tetragonal IrLaP (I41md) was studied in linear response in PBEsol, where its electron-phonon interaction constant λ equals 0.86. Experiment gives it an electron–phonon coupling constant of 0.67. Within r²SCAN, monoclinic CaCO3 (calcium carbonate) (P21/m) is found to have a cell volume per atom of 11.6 Å³ per atom. Experiment gives CaCO3 (R-3c) a volume of 12.26 Å³/atom (diffraction).